First-principles data

* V2AlC MAX phase (P63/mmc), -1.2% uniaxial strain along [11-20]: LAK near-Fermi-level density of states (DOS, window half-width ≈ 0.2 eV) 0.516 states/eV per atom
* LaY3O6 (P3m1): AM05 effective mass of electrons 0.94 mₑ
* TiTaAlC (P-6m2): DFT (PBE) near-Fermi-level density of states (DOS, window half-width ≈ 0.4 eV) 0.352 states/eV per atom, ΔE relative to the P-3m1 ordered structure (0% unlike pairs) 4.419 meV atom⁻¹
* MnO (R-3m), +2% uniaxial strain along [11-20], other dimensions held: SCAN total magnetic moment per atom 0.00 μ_B/atom
* TaWS3Se, two-dimensional (2D) nanosheet, in-plane uniaxial ε = -1%, ⊥ shortest lattice translation: RPBE calculated VBM–CBM gap 0.00 eV
* BaZrIn6 (P4/mmm): DFT (PBEsol) volume per atom 25.0 Å³/atom
* CsRbSnBrI5 (Imm2): PET-OMAD-S (machine-learned potential) volume per atom 41.2 Å³/atom
* Sn2Si3Ge4C (P3m1), under an applied pressure of 8 GPa: DFT (PBE) (remark: doubtful: the k-mesh, or the interpolation on it, may be too coarse) density of states at the Fermi energy 0.262 states/eV per atom
* HfWNi2 (Pmmm): SevenNet-l3i5 (machine-learned potential) (remark: doubtful: it relaxed to a cell whose proportions differ from the given one's by over 8%) VRH shear modulus G 36.06 GPa, Hill Young's modulus E_H 101.3 GPa, isotropic Poisson ratio (VRH) 0.405, longitudinal wave velocity of the polycrystalline aggregate 4.096 km/s, aggregate shear-wave velocity V_S 1.638 km/s, Debye temperature (elastic) 224.9 K
* HfPtS2Se2 (P3m1): DFT (PBE) (remark: doubtful: it includes the strain energy of another functional's geometry) E_form -0.99 eV/atom
* ordered In1.5Al0.5O3 (R3), sheared by +1.8% between the [1-100] and [0001] axes: DFT (PBE) effective mass of electrons 0.19 mₑ
* La2AlAs3 (P-6m2), under an applied pressure of 2 GPa: DFT (PBE) near-Fermi-level density of states (DOS, window half-width ≈ 0.2 eV) 0.454 states/eV per atom
* cadmium diarsenide (CdAs2) (I4_122), biaxial ε_∥ = +2%, (001) plane: B3LYP calculated smallest direct gap 1.670 eV
* ordered ScGa0.5Al0.5 (Cmmm): DFT-LDA calculated VBM–CBM gap 0.00 eV
* SmAgGa3 (I-4m2): DFT (PBE) density 7.492 g/cc, average nearest-neighbor distance 2.714 angstrom, length of lattice vector a 4.338 angstrom, lattice parameter c 11.01 angstrom, mean distance between the silver site and the 4 closest atoms 2.642 angstrom
* IrCo5 (Amm2), biaxial ε_∥ = +1%, (100) plane: DFT (PBE) maximum distance from Co to its first-shell neighbors 2.668 angstrom, perpendicular strain ε_⊥ along the (100) normal -0.664 %
* Cs2PbGeO4 (C2): DFT (PBEsol) calculated VBM–CBM gap 2.49 eV
* Ge2ZrTiO6 (P4/mmm), same cell size and shape as Sn2ZrTiO6: DFT (PBEsol) average nearest-neighbor distance 2.115 angstrom, mean distance between the germanium site and the 12 closest atoms 2.849 angstrom
* Fe3CoPtNi (P4mm), +1% biaxial strain in the (001) plane: revPBE total magnetic moment per atom 1.83 μ_B/atom
* CaZrPd4P4 (C2/m): r2SCAN meta-GGA volume per atom 16.1 Å³/atom
* ordered Al0.125In0.875P (P-6m2): PBE+D3(BJ) density 4.046 g/cc, average nearest-neighbor distance 2.399 angstrom, length of lattice vector a 8.397 angstrom, lattice parameter c 7.249 angstrom, mean distance between the indium site and the 3 closest atoms 2.441 angstrom
* TiHfC2 (P63mc): PET-MAD-S 1.6 (machine-learned potential) (remark: without LO-TO splitting) highest-frequency Γ mode without LO–TO splitting 688 1/cm
* rubidium niobate (RbNbO3) (Pm-3m): vdW-DF-C09 effective mass of electrons 0.37 mₑ
* AsSbSeTe2 (P2_1/m): r2SCAN0 calculated VBM–CBM gap 0.00 eV
* HfAu2 (I4/mmm): revPBE calculated VBM–CBM gap 0.00 eV
* HfW2N3 (P-3m1), at 4 GPa: DFT (PBE) calculated VBM–CBM gap 0.00 eV
* RuTe2 (Pa-3): HSE06 hybrid DFT calculated smallest direct gap 0.932 eV
* potassium hafnium fluoride (K2HfF6) (C2/c): DFT (PBEsol) length of lattice vector a 6.516 angstrom, b 11.40 angstrom, lattice parameter c 6.845 angstrom, density 4.843 g/cc, average nearest-neighbor distance 2.198 angstrom, interaxial angle β in the conventional cell 90.43 degrees [experimental value: a = 6.592, b = 11.485, c = 6.91 Å (diffraction, on the paper's own axes), density = 4.76 g/cm³]
* B2 TiRu (Pm-3m): revTPSS near-Fermi-level density of states (DOS, window half-width ≈ 0.2 eV) 0.245 states/eV per atom, average v_F 7.330 10⁵ m/s
* B2NP (P3m1): PBE+D3(BJ) near-Fermi-level density of states (DOS, window half-width ≈ 0.2 eV) 0.145 states/eV per atom
* Lu4IrAuAg2 (R-3m), [0001] axis strained by -3.6%, remaining dimensions unchanged: DFT-LDA near-Fermi-level density of states (DOS, window half-width ≈ 0.2 eV) 0.553 states/eV per atom
* Ga3Al3PSb5 (P3m1): PET-MAD-S 1.6 (machine-learned potential) bulk modulus 55 GPa